Simulation summary

compound, functional, volume [Å³/atom], expt.
stishovite (silica), PBE, 8.0, volume 7.77 Å³/atom (diffraction)